When K3TaNb2B6O18 [P-1] is calculated with DD-r2SCANH with spin-orbit coupling, the calculated band gap is 6.06 eV.
When RuCa2C6 [R-3m] is calculated with HSE06 hybrid DFT, the calculated band gap is 1.37 eV.
When CsIO3 [R3m] is calculated with G0W0 with spin-orbit coupling, the calculated band gap is 5.33 eV. Experimentally, it has a band gap of 4.2 eV (powder).
When chalcopyrite CuBSe2 [I-42d] is calculated with DD-RSH-CAM with spin-orbit coupling, the calculated band gap is 2.56 eV.
When Zn2CdAs2 [P4_2/nmc] is calculated with HSE06 hybrid DFT, the calculated band gap is 0.77 eV.
When ScYTe3Se [P-1] is calculated with HSE06 hybrid DFT, the calculated band gap is 0.78 eV.
We ran r2SCAN meta-GGA on Sn6Tl6MgCs6 [R-3] and found that its calculated band gap is 0.88 eV.
We ran HSE06 hybrid DFT on BS [C2/m] and found that its calculated band gap is 3.36 eV. Measurements on BS (rhombohedral layered r-BS, R-3m) find a band gap of 3.1 eV (powder, 300 K, UV-visible absorption spectroscopy).
When Ga5InN6 [Pmc2_1] is calculated with HSE06 hybrid DFT, the calculated band gap is 2.61 eV.
When Hf2BiLaO7 [P3_121] is calculated with HSE06 hybrid DFT, the calculated band gap is 4.93 eV.
When Sn4RbCs7Br6Cl18 [Cmm2] is calculated with r2SCAN meta-GGA, the calculated band gap is 2.63 eV.
When Sr3PbHf4Ge4O20 [C2] is calculated with HSE06 hybrid DFT, the calculated band gap is 5.11 eV.
When AlCdMgBiTe2 [P6_3mc] is calculated with G0W0 with spin-orbit coupling, the calculated band gap is 0.73 eV.
When ScSbO4 [I4_1md] is calculated with HSE06 hybrid DFT, the calculated band gap is 3.03 eV.
We ran HSEsol on Mg2InO4H3 [P2_1/m] and found that its calculated band gap is 0.00 eV.
We ran HSE06 hybrid DFT on NaLaSn2(P2S6)2 [P1] and found that its calculated band gap is 2.93 eV.
When ZnKH2F [Pnma] is calculated with HSE06 hybrid DFT, the calculated band gap is 4.56 eV.
When TlPF6 [R-3m] is calculated with HSE06 hybrid DFT, the calculated band gap is 7.04 eV.
When PbTiO3 [Cmcm] is calculated with HSE06 hybrid DFT, the calculated band gap is 3.08 eV.
We ran HSE06 hybrid DFT on GaCuGeTe4 [I-4] and found that its calculated band gap is 0.99 eV.
We ran r2SCAN meta-GGA on Ti2AlC [P4/nmm] and found that its calculated band gap is 0.00 eV. In experiments on Ti2AlC (MAX phase), the band gap is 0 eV (metallic, no gap).
We ran HSE06 hybrid DFT on GaZn2CuTe4 [I-42m] and found that its calculated band gap is 1.70 eV.
When In5As3Se3 [Pmm2] is calculated with HSE06 hybrid DFT, the calculated band gap is 0.87 eV.
When VNbO5 [Cm] is calculated with r2SCAN+rVV10, the calculated band gap is 2.06 eV.
When NiYCa2 [Cmcm] is calculated with r2SCAN meta-GGA, the calculated band gap is 0.00 eV.
We ran r2SCAN meta-GGA on ZnMgSbI [P-3m1] and found that its calculated band gap is 0.22 eV.
When Ga12HgCs4Sb6P4 [I-42m] is calculated with HSE06 hybrid DFT, the calculated band gap is 1.23 eV.
We ran r2SCAN meta-GGA on 4H hexagonal Ag and found that its calculated band gap is 0.00 eV. Experimentally, Ag (Fm-3m) has a band gap of 0 eV (a metal, no gap).
When ordered Cd0.15Zn0.85O [Pmm2] is calculated with HSE06 hybrid DFT, the calculated band gap is 1.89 eV.
We ran HSE06 hybrid DFT on Ta2CaO6 [Pnma] and found that its calculated band gap is 5.15 eV. In experiments on Ta2CaO6 (phase not stated), the band gap is 4.0 eV.
When SnCs5P3 [P2_1/c] is calculated with HSE06 hybrid DFT, the calculated band gap is 1.55 eV.
When KHI2 [R-3m] is calculated with r2SCANh, the calculated band gap is 4.95 eV.